## TiNbAl6 in C2/m, (010) face, 9.6 Å slab
PET-OMAD-S (machine-learned potential) results
surface energy: 1.96 J/m²

## InGaAlAs3 in P3m1, (11-20) face, 6.2 Å slab
PBE+D3(BJ) results
remark: doubtful: it includes the strain energy of another functional's geometry
surface energy: 0.80 J/m²

## 4H-silicon carbide, (10-10) face, 5.4 Å thick hydrogen-passivated film
WC results
ionization energy: 5.09 eV

## AgAl4 in R-3m, (10-11) face, 10.0 Å slab
vdW-DF2 results
remark: doubtful
density of states within about 0.2 eV of the Fermi level: 0.303 states/eV per atom

## HfAl in P4/mmm, neutral Al vacancy, simulation box of 32 atoms
PBE results
density of states within about 0.4 eV of the Fermi level: 0.746 states/eV per atom

## Pb3SnTe4 in P4/mmm
PBE results
formation energy: -0.38 eV per atom

## CoRu in P4/mmm
PBEsol results
lattice constant a: 2.556 Å
lattice constant c: 3.587 Å

## HfSeTe, neutral Te vacancy in a sheet, 48-atom cell
PBE results
remark: doubtful
work function: 4.60 eV

## willemite-II silicon nitride, neutral interstitial N, simulation box of 28 atoms
PBEsol results
net spin moment of the cell: 1 μB
largest spin moment on one atom: 0.322 μB

## face-centered cubic nickel, (111) face, 7.9 Å slab
PBE results
density of states within about 0.2 eV of the Fermi level: 1.665 states/eV per atom
spin polarisation near the Fermi level: -80.69 %
largest spin moment on one atom: 0.657 μB

## ordered Sn0.5Ge0.5O2 in Cmmm, (100) face, 12.9 Å slab
WC results
surface energy: 1.16 J/m²

## silica (SiO2) in Pna21, (010) face, 14.1 Å slab
PBE results
theoretical smallest direct gap: 3.856 eV
experimental value: bulk SiO2 (P42/mnm): optical gap = 8.75 eV (single crystal, 290 K, optical absorption threshold)

## CSi3 in P3m1, (11-20) face, 6.7 Å slab
LDA results
remark: doubtful: it includes the strain energy of another functional's geometry
surface energy: 0.90 J/m²

## molybdomenite (lead selenite)
HSE06@PBE results
theoretical band gap: 3.89 eV
experimental value: band gap = 3.17 eV

## ordered PdGe0.5Si0.5 in P21/m, (010) face, 5.2 Å slab
PET-OMAD-S (machine-learned potential) results
surface energy: 1.35 J/m²

## W3Te5Se, sheet
HSE06+D3(BJ)-ATM results
theoretical band gap: 1.76 eV